RbCrF6 (R-3) was studied in r²SCAN+U, where its crystal density equals 3.49 g cm⁻³ and its formation energy ΔE_cp relative to the most competing phases equals -53 meV per atom.
Within r²SCAN, Ti2Si (I4/mcm) is found to have a bulk modulus B_0 of 149 GPa.
Ba3PbCl8 (I4/mmm) was studied in r²SCAN, where its enthalpy of formation equals -2.5 eV atom⁻¹.
Within r²SCAN, a (103)-oriented surface of La2RuN3 (Immm) is found to have a work function φ of 3.5 eV.
Within r²SCAN, a (114)-oriented surface of La3Ni4Si4 (Immm) (spin-restricted) is found to have a γ_surf of 1.1 J m-2.
Within r²SCAN, Ti7W6O30 (P3) (remark: the magnetic order is undecided) is found to have a largest atom-resolved magnetic moment of 0.40 μB, a saturation magnetization of 0.04 T, a modulus of the electron spin polarization P(E_F) of 31 % and an energy of the lowest non-ferromagnetic order relative to the ferromagnetic state of 0.0 meV per magnetic atom.
Sr3Sc4O9 (R3) was studied in r²SCAN, where its enthalpy of formation equals -3.5 eV atom⁻¹.
Within r²SCAN, Fe6Ga2Al (C2/m) is found to have a bulk modulus B_0 of 144 GPa.
MnPd3O8 (R-3m) was studied in PET-OMat corrected by r²SCAN, by classical dynamics at 300 K, where its linear thermal expansion coefficient at 300 K from molecular dynamics with a DFT-corrected potential equals 6.6 ×10⁻⁶ K⁻¹.
Within r²SCAN, ZnSnF6 (Fm-3m) is found to have an enthalpy of formation of -2.7 eV atom⁻¹.
CuNbTe2 (P2_1/m) was studied in r²SCAN+rVV10, where its crystal density equals 7.67 g cm⁻³, its formation energy ΔE_cp relative to the most competing phases equals 4 meV per atom, its cohesive energy equals 4.38 eV atom⁻¹ and its DOS at the Fermi level equals 0.33 per eV per atom.
Within r²SCAN, cuspidine-type Gd4Ga2O9 is found to have an average volume per atom of 14 Å3/atom.
Within r²SCAN, MnFe4Si3 (Amm2) is found to have a theoretical energy gap of 0.0 eV.
CdAlSbTe (R3m) was studied in HSE06, where its theoretical smallest direct gap equals 1.70 eV.
ZrIrSb (F-43m) was studied in r²SCAN, where its crystal density equals 10.61 g cm⁻³, its formation energy ΔE_cp relative to the most competing phases equals -350 meV per atom and its cohesive energy equals 6.23 eV atom⁻¹.
Within r²SCAN, Li2Pd6B (P4/mmm) is found to have a theoretical energy gap of 0.0 eV.
V4Si4O13 (P-1) was studied in r²SCAN+U+rVV10, where its crystal density equals 3.72 g cm⁻³ and its formation energy ΔE_cp relative to the most competing phases equals 80 meV per atom.
Within the RPA on the volume (on r²SCAN's orbitals), CsLiCdTe2 (I-4m2) is found to have a RPA equilibrium volume of 33.16 Å3/atom.
Within r²SCAN, CaPt2Si (P6_222) is found to have a shear strain at peak stress of 25 % and an ideal strength τ_max for (001)[100] shear of 6.11 GPa.
La5Ge6 (Cmmm) was studied in r²SCAN, where its crystal density equals 6.52 g cm⁻³, its formation energy ΔE_cp relative to the most competing phases equals 33 meV per atom, its cohesive energy equals 4.78 eV atom⁻¹ and its DOS at the Fermi level equals 0.59 per eV per atom.
TaSb2 (C2/m) was studied in r²SCAN, where its theoretical energy gap equals 0.0 eV. As measured, it has a band gap of 0 eV (a metal, no gap).
Within HSE06, ScNbO4 (I41/a) is found to have a theoretical energy gap of 5.0 eV. As measured, ScNbO4 (P2/c) has an optical gap of 4.8 eV (from a fit with excitons, not a Tauc plot, at room temperature, by diffuse reflectance, on a powder).
Within r²SCAN+DMFT at 600 K with a fixed double counting, Co4InGe3 (R3) is found to have a magnetic-ion character at the poorer band edge in DMFT, set to 0 if gapless or if a wide band determines the gap of 0.00 % and a DMFT average long-lived local moment per Co atom of 0.27 μB.
Within r²SCAN+U, Mg3Ni3MnO8 (R-3m) (remark: with a gain too small to trust) is found to have a spin-spiral wavelength λ of 21 Å, a canting angle from collinear alignment of the spin spiral's closest spins that rotate relative to each other of 41 degrees and a spin-spiral rotation angle per unit length of 172 ° per nm.
Ni4O(PO4)2 (P21/c) was studied in r²SCAN+U, where its shear modulus of elasticity equals 63 GPa and its modulus of elasticity in tension equals 165 GPa.
Within HSE06, NaScS2 (R-3m) is found to have a theoretical smallest direct gap of 3.68 eV.
NiV2Te2O10 (P-1) (double counting: following, bands: r2scan, kelvin: 600) was studied in r²SCAN+DMFT at 600 K with no U on the anions, paramagnetic, where its DMFT-calculated electronic gap of the paramagnet equals 2.08 eV, its largest PM-state long-lived site magnetic moment along one axis calculated with DMFT equals 1.78 μB and its largest equal-time local moment ⟨m_z²⟩^(1/2) from dynamical mean-field theory (DMFT) equals 1.85 μB.
rocksalt BaPo was studied in r²SCAN+rVV10, where its bulk modulus B_0 equals 29 GPa.
Within revTPSS, CaIn3 (Pm-3m) is found to have a crystal density of 6.45 g cm⁻³ and a DOS at the Fermi level of 0.41 per eV per atom.
Within r²SCAN, Cr2Ga (I4/mmm) is found to have a crystal density of 7.09 g cm⁻³, a formation energy ΔE_cp relative to the most competing phases of 14 meV per atom, a cohesive energy of 3.35 eV atom⁻¹ and a DOS at the Fermi level of 0.23 per eV per atom.
Within HSE06, Cs3ScF6 (P4/mnc) is found to have a theoretical smallest direct gap of 8.67 eV.
Ti5Sb (P-62m) was studied in r²SCAN, where its largest atom-resolved magnetic moment equals 0.42 μB, its saturation magnetization equals 0.00 T and its modulus of the electron spin polarization P(E_F) equals 9 %.